Computed values

We ran LDA on rhombohedral Sc3AlO6 (space group R-3, no. 148) (remark: without LO-TO splitting) and found that its highest optical phonon frequency at Γ is 730 cm^-1. We ran PBEsol on MgCdZn2O4 (space group Cm) (remark: without LO-TO splitting) and found that its highest optical phonon frequency at Γ is 555 cm^-1. When Cs2MnFeS4 (space group Imm2) is calculated with PET-OMat-S (machine-learned potential) (remark: not the ground state; without LO-TO splitting), the highest optical phonon frequency at Γ is 408 cm^-1. We ran PBE on rhombohedral LaGaO3 (space group R-3c, no. 167) (biaxially strained by +1.5% in the (0001) plane) (remark: without LO-TO splitting) and found that its highest optical phonon frequency at Γ is 638 cm^-1. We ran r2SCAN on GaAlO3 (space group R3c) (remark: without LO-TO splitting) and found that its highest optical phonon frequency at Γ is 729 cm^-1. When In4P2AsSb (space group R3m) is calculated with r2SCAN (remark: without LO-TO splitting), the highest optical phonon frequency at Γ is 319 cm^-1. We ran SevenNet-0 (machine-learned potential) on Lu2InGaO6 (space group P-6m2) (remark: without LO-TO splitting) and found that its highest optical phonon frequency at Γ is 660 cm^-1. We ran LDA on CdCl2-type NiCl2 (space group R-3m, no. 166) (biaxially strained by +2% in the (0001) plane) (remark: without LO-TO splitting) and found that its highest optical phonon frequency at Γ is 273 cm^-1. We ran PET-OMat-S (machine-learned potential) on monoclinic CoPdSi2 (space group P2_1, no. 4) (remark: without LO-TO splitting) and found that its highest optical phonon frequency at Γ is 353 cm^-1. When trigonal Ga6PN5 (space group P31m, no. 157) is calculated with PET-OMAD-S (machine-learned potential) (remark: without LO-TO splitting), the highest optical phonon frequency at Γ is 645 cm^-1. When orthorhombic PbSi2CGe2 (space group Imm2, no. 44) is calculated with PET-OMat-S (machine-learned potential) (remark: doubtful: it relaxed to a cell whose proportions differ from the given one's by over 8%; without LO-TO splitting), the highest optical phonon frequency at Γ is 880 cm^-1. We ran PBE on alpha-Zr2N2S (biaxially strained by +2.4% in the (11-20) plane) (remark: without LO-TO splitting) and found that its highest optical phonon frequency at Γ is 563 cm^-1. When tetragonal ScInN2 (space group P4/mmm, no. 123) (uniaxial [110] strain of +3.6%, laterally clamped) is calculated with LDA (remark: without LO-TO splitting), the highest optical phonon frequency at Γ is 516 cm^-1. We ran MACE-MPA-0 (machine-learned potential) on orthorhombic SnGeSi2O8 (space group Cmmm, no. 65) (remark: without LO-TO splitting) and found that its highest optical phonon frequency at Γ is 870 cm^-1. We ran PBE+D3(BJ) on trigonal ZrS2 (space group P-3m1, no. 164) (remark: without LO-TO splitting) and found that its highest optical phonon frequency at Γ is 324 cm^-1. When it is measured, the highest zone-centre phonon is 334 cm⁻¹ (1T trigonal, 300 K, micro-Raman spectroscopy). We ran r2SCAN on HfZrO4 (space group R-3m) (at 6 GPa) (remark: without LO-TO splitting) and found that its highest optical phonon frequency at Γ is 617 cm^-1. When tetragonal CoAgZn2 (space group P4/mmm, no. 123) (biaxially strained by +0.5% in the (001) plane) is calculated with PET-MAD-S 1.6 (machine-learned potential) (remark: without LO-TO splitting), the highest optical phonon frequency at Γ is 238 cm^-1. When rock-salt CsCl (1 GPa) is calculated with PBE+D3(BJ) (remark: without LO-TO splitting), the highest optical phonon frequency at Γ is 114 cm^-1. In experiments on CsCl (Pm-3m), the highest zone-centre phonon is 101 cm⁻¹ (film, far-infrared transmission). We ran RPBE on hexagonal GaTaC2 (space group P6_3mc, no. 186) (remark: without LO-TO splitting) and found that its highest optical phonon frequency at Γ is 775 cm^-1. When trigonal TlAlPAs (space group P3m1, no. 156) is calculated with PBE (remark: without LO-TO splitting), the highest optical phonon frequency at Γ is 360 cm^-1. We ran MACE-MPA-0 (machine-learned potential) on rhombohedral MgGeSi2O6 (space group R3, no. 146) (remark: doubtful: it relaxed to a cell whose proportions differ from the given one's by over 8%; without LO-TO splitting) and found that its highest optical phonon frequency at Γ is 782 cm^-1. When rock-salt NbN is calculated with PBEsol (remark: without LO-TO splitting), the highest optical phonon frequency at Γ is 388 cm^-1. We ran PBE on orthorhombic SnSi3Ge4 (space group Pmm2, no. 25) (remark: without LO-TO splitting) and found that its highest optical phonon frequency at Γ is 390 cm^-1. We ran PET-MAD-S 1.6 (machine-learned potential) on trigonal Hg2AsI (space group P3m1, no. 156) (remark: without LO-TO splitting) and found that its highest optical phonon frequency at Γ is 199 cm^-1.